Simulation summary

## ZnMnSi2O6 [No. 14]
r2SCAN+U results
remark: the magnetic order is undecided
maximum magnetic moment on an individual atom: 4.15 μ_B
J_s: 0.00 T
energy of the lowest non-ferromagnetic order relative to the ferromagnetic state: -1 meV per magnetic atom

## Cr8O21 [No. 2]
r2SCAN meta-GGA results
maximum magnetic moment on an individual atom: 2.17 μ_B
J_s: 0.00 T
energy of the lowest non-ferromagnetic order relative to the ferromagnetic state: -30 meV per magnetic atom

## Y6C3Te2 [No. 12]
r2SCAN+rVV10 results
remark: the magnetic order is undecided
maximum magnetic moment on an individual atom: 0.04 μ_B
J_s: 0.06 T
magnitude of the spin polarisation P at the Fermi energy: 18 %

## GdY3V4O16 [No. 21]
r2SCAN+U results
remark: the magnetic order is undecided
maximum magnetic moment on an individual atom: 6.88 μ_B
J_s: 0.25 T
energy of the lowest non-ferromagnetic order relative to the ferromagnetic state: 0.0 meV per magnetic atom

## Co5Al8 [No. 217]
r2SCAN meta-GGA results
maximum magnetic moment on an individual atom: 1.22 μ_B
J_s: 0.00 T
magnitude of the spin polarisation P at the Fermi energy: 0.00 %
energy of the lowest non-ferromagnetic order relative to the ferromagnetic state: -30 meV per magnetic atom

## manganese thiochromite [No. 12]
r2SCAN meta-GGA results
maximum magnetic moment on an individual atom: 4.23 μ_B
J_s: 0.00 T
energy of the lowest non-ferromagnetic order relative to the ferromagnetic state: -52 meV per magnetic atom
expt.: MnCr2S4 (Fd-3m): ordered moment = 4.7 μB (powder, for Mn, 4.2 K, neutron diffraction), saturation moment per atom = 0.1757 μB (single crystal, 1.8 K, SQUID magnetometry)

## VAl [No. 65]
r2SCAN meta-GGA results
maximum magnetic moment on an individual atom: 1.55 μ_B
J_s: 0.00 T
magnitude of the spin polarisation P at the Fermi energy: 0.00 %
energy of the lowest non-ferromagnetic order relative to the ferromagnetic state: -58 meV per magnetic atom

## monocalcium ferrite [No. 63]
r2SCAN meta-GGA results
maximum magnetic moment on an individual atom: 3.74 μ_B
J_s: 0.00 T
energy of the lowest non-ferromagnetic order relative to the ferromagnetic state: -171 meV per magnetic atom
expt.: CaFe2O4 (Pnma): ordered moment = 4 μB (for Fe, 4.2 K)

## La3AlSi2 [No. 62]
r2SCAN+rVV10 results
remark: the magnetic order is undecided
maximum magnetic moment on an individual atom: 0.18 μ_B
J_s: 0.00 T
magnitude of the spin polarisation P at the Fermi energy: 0.00 %
energy of the lowest non-ferromagnetic order relative to the ferromagnetic state: -4 meV per magnetic atom

## CrNb3S6 [No. 182]
r2SCAN meta-GGA results
maximum magnetic moment on an individual atom: 2.84 μ_B
J_s: 0.20 T
magnitude of the spin polarisation P at the Fermi energy: 88 %
energy of the lowest non-ferromagnetic order relative to the ferromagnetic state: 17 meV per magnetic atom
expt.: saturation moment per atom = 0.29 μB (sqrt3 x sqrt3 Cr-intercalated 2H-NbS2, 4.2 K, M(H) magnetometry)

## TbFe4B [No. 191]
r2SCAN meta-GGA results
remark: 4f moments left out
maximum magnetic moment on an individual atom: 2.79 μ_B
J_s: 1.24 T
magnitude of the spin polarisation P at the Fermi energy: 11 %
energy of the lowest non-ferromagnetic order relative to the ferromagnetic state: 25 meV per magnetic atom

## Tc2Fe3Ga3 [No. 71]
r2SCAN meta-GGA results
maximum magnetic moment on an individual atom: 2.67 μ_B
J_s: 0.00 T
magnitude of the spin polarisation P at the Fermi energy: 0.00 %
energy of the lowest non-ferromagnetic order relative to the ferromagnetic state: -24 meV per magnetic atom

## Ba2MnTiO6 [Fm-3m]
r2SCAN+U results
maximum magnetic moment on an individual atom: 2.64 μ_B
J_s: 0.00 T
energy of the lowest non-ferromagnetic order relative to the ferromagnetic state: -14 meV per magnetic atom

## ScV2O6 [P21/c]
r2SCAN+U results
remark: the magnetic order is undecided
maximum magnetic moment on an individual atom: 0.72 μ_B
J_s: 0.13 T
energy of the lowest non-ferromagnetic order relative to the ferromagnetic state: 0.0 meV per magnetic atom

## V7W [No. 229]
r2SCAN meta-GGA results
maximum magnetic moment on an individual atom: 0.59 μ_B
J_s: 0.00 T
magnitude of the spin polarisation P at the Fermi energy: 0.00 %
energy of the lowest non-ferromagnetic order relative to the ferromagnetic state: -5 meV per magnetic atom

## Ni34Re3O40 [No. 139]
r2SCAN+U results
maximum magnetic moment on an individual atom: 1.68 μ_B
J_s: 0.05 T
energy of the lowest non-ferromagnetic order relative to the ferromagnetic state: -93 meV per magnetic atom

## Li4Fe(P3O9)2·4H2O [No. 2]
r2SCAN+U results
remark: the magnetic order is undecided
maximum magnetic moment on an individual atom: 3.49 μ_B
J_s: 0.11 T
energy of the lowest non-ferromagnetic order relative to the ferromagnetic state: 0.0 meV per magnetic atom

## KCu2H3P2O8F2 [C2/m]
r2SCAN+U results
remark: the magnetic order is undecided
maximum magnetic moment on an individual atom: 0.77 μ_B
J_s: 0.00 T
energy of the lowest non-ferromagnetic order relative to the ferromagnetic state: 0.0 meV per magnetic atom

## Sc2HCl2 [No. 12]
r2SCAN meta-GGA results
remark: the magnetic order is undecided
maximum magnetic moment on an individual atom: 0.15 μ_B
J_s: 0.08 T
magnitude of the spin polarisation P at the Fermi energy: 68 %
energy of the lowest non-ferromagnetic order relative to the ferromagnetic state: 0.0 meV per magnetic atom

## Mg2CoNb2O8 [No. 15]
r2SCAN meta-GGA results
remark: the magnetic order is undecided
maximum magnetic moment on an individual atom: 2.55 μ_B
J_s: 0.24 T
energy of the lowest non-ferromagnetic order relative to the ferromagnetic state: 0.0 meV per magnetic atom

## CuMgP2O7 [No. 2]
r2SCAN+U results
maximum magnetic moment on an individual atom: 0.75 μ_B
J_s: 0.00 T
energy of the lowest non-ferromagnetic order relative to the ferromagnetic state: -6 meV per magnetic atom

## MnOsGe [No. 12]
r2SCAN meta-GGA results
maximum magnetic moment on an individual atom: 3.62 μ_B
J_s: 0.00 T
magnitude of the spin polarisation P at the Fermi energy: 0.00 %
energy of the lowest non-ferromagnetic order relative to the ferromagnetic state: -81 meV per magnetic atom

## Er7Au2Te2 [No. 12]
r2SCAN+rVV10 results
remark: 4f moments left out; the magnetic order is undecided
maximum magnetic moment on an individual atom: 0.16 μ_B
J_s: 0.04 T
magnitude of the spin polarisation P at the Fermi energy: 9 %

## MnNi3Ge2 [No. 194]
r2SCAN meta-GGA results
maximum magnetic moment on an individual atom: 3.85 μ_B
J_s: 0.00 T
magnitude of the spin polarisation P at the Fermi energy: 0.00 %
energy of the lowest non-ferromagnetic order relative to the ferromagnetic state: -16 meV per magnetic atom